First-principles data

Task: estimate the MACE-MPA-0 (machine-learned potential) result for RhCu₄Zn₅ (No. 123).
Answer: mean atomic volume 13.2 Å3/atom

Q: What does r2SCAN+D3(BJ) give for Zn₇Al (No. 139)?
A: The mean atomic volume is 14.2 Å3/atom.

Task: estimate the PET-MAD-S 1.6 (machine-learned potential) result for PdBiSe (P213).
Answer: mean atomic volume 23.0 Å3/atom

Task: estimate the r²SCAN result for Ga2ScAl3N4P2 (Cm).
Answer: mean atomic volume 14.4 Å3/atom

Q: What does HSE06 give for ordered AlSb₀.₅P₀.₅ (No. 115)?
A: The mean atomic volume is 24.6 Å3/atom.

Q: What does PBEsol give for B2 PtAl (Pm-3m)?
A: The mean atomic volume is 14.4 Å3/atom.

Task: estimate the r²SCAN result for In2AlBSb4 (Cm).
Answer: mean atomic volume 29.1 Å3/atom

Task: estimate the HSE06 result for CsRbCu₂F₆ (No. 97).
Answer: mean atomic volume 16.3 Å3/atom

Task: estimate the HSE06 result for Ga₆P₅As (No. 5).
Answer: mean atomic volume 20.8 Å3/atom

Q: What does HSE06 give for Cd₄AlGa₃As₄S₄ (No. 160)?
A: The mean atomic volume is 24.0 Å3/atom.

Q: What does PBEsol give for RhPd₂Cu₅ (No. 139)?
A: The mean atomic volume is 12.5 Å3/atom.

Task: estimate the PBEsol result for cubic barium titanium oxide.
Answer: mean atomic volume 12.5 Å3/atom
As measured, it has a volume of 12.86 Å³/atom (diffraction).